DFT results

We ran GGA-PBEsol on ZrRhNiCu (Pmmm) (+1.5% uniaxial strain along [001]) and found that its density of electronic states g(E) within roughly 0.2 eV on either side of the Fermi level is 0.265 states/eV per atom, its mean Fermi speed is 3.217 10⁵ m/s, its strain energy per atom is 1.593 meV/atom and its applied uniaxial stress (σ > 0 for tension) is 2.667 GPa.
We ran DFT-LDA on dititanium trioxide (Ti2O3) (C2/m, no. 12) and found that its density of electronic states g(E) within roughly 0.4 eV on either side of the Fermi level is 0.470 states/eV per atom.
When MgHgSn2As3P (P1) (+1.5% biaxial strain in the (001) plane) is calculated with PBEsol0+SOC, the V/N is 26.7 Å3/atom.
When Hf3MoRu2 (P4/mmm, no. 123) is calculated with MACE-MPA-0 (machine-learned potential), the heat of formation is -0.55 eV per atom.
We ran SevenNet-l3i5 (machine-learned potential) on lead monotelluride (PbTe) (P63/mmc, no. 194) (-0.8% [11-20] uniaxial strain) (remark: without LO-TO splitting) and found that its top zone-centre optical mode is 97 cm⁻¹. Measurements on unstrained PbTe (rocksalt, Fm-3m) find a highest zone-centre phonon of 25.81 cm⁻¹ (single crystal, 100 K, inelastic neutron scattering).
We ran HISS on LuScIn4S8 (C2/m) (-1% biaxial strain in the (010) plane) and found that its density of electronic states g(E) within roughly 0.4 eV on either side of the Fermi level is 0.321 states/eV per atom, its strain energy per atom is 1.084 meV/atom and its ⟨σ_∥⟩ (tension positive) is -0.794 GPa.
When ZnInGaTe2S2 (P1, no. 1) is calculated with MACE-MPA-0 (machine-learned potential), the Voigt–Reuss–Hill shear modulus is 18.72 GPa, the E_VRH is 47.59 GPa, the Γ-point frequency of the computational cell's topmost phonon branch is 295.8 cm⁻¹, the ΔH_mix relative to ZnInGaTe4 (I-4) and ZnInGaS4 (I-4) is 29.58 meV/atom, the Poisson's ratio (Voigt–Reuss–Hill average) is 0.271 and the longitudinal wave speed c_L in a polycrystal is 3.542 km/s.
When silver(I) iodate (AgIO3) (R3m, no. 160) is calculated with G0W0+BSE, the E_b^exc of the direct-exciton ground state is 1.027 eV.
We ran GGA-PBEsol on FrOsF6 (R-3m, no. 166) (+2% isotropic strain within the (10-10) plane) and found that its magnetization M is 0.38 μB per atom.
When TaW2VP4 (C2) is calculated with HSE (remark: doubtful: it includes the strain energy of another functional's geometry), the heat of formation is -0.75 eV per atom.
When LuCoPO (P4/nmm, no. 129) (-0.75% isotropic strain within the (001) plane) is calculated with GGA-PBEsol, the density of electronic states g(E) within roughly 0.2 eV on either side of the Fermi level is 0.330 states/eV per atom, the spin polarisation of the electronic states near the Fermi level is 29.59 %, the maximum site-projected spin moment is 0.394 Bohr magnetons, the strain energy per atom is 1.255 meV/atom and the ⟨σ_∥⟩ (tension positive) is -1.973 GPa.
When Ba3Sc2Cu2O5Se2 (I4/mmm) (on the lattice of Ba3Sc2Cu2O5S2) is calculated with r²SCAN (remark: without LO-TO splitting), the top zone-centre optical mode is 740 cm⁻¹.